Crystal & Symmetry & Case & Functional & Result & measured \\
\hline
BCoFe$_{2}$ & I-4 & - & PBE & E$_{f}$ -0.21 eV/atom & - \\
ordered W$_{0.5}$Mo$_{0.5}$Se$_{2}$ & - & 2D form, isotropic in-plane strain of +2% & HSE06@PBE & electron affinity (EA) 3.74 eV & - \\
Cu & Fm-3m & - & PBE & volume 11.9 A^3/atom & volume = 11.60 Å³/atom (diffraction) \\
BrCLa & - & 2D form & r²SCAN & E$_{vac}$ − E$_{F}$ 4.69 eV & - \\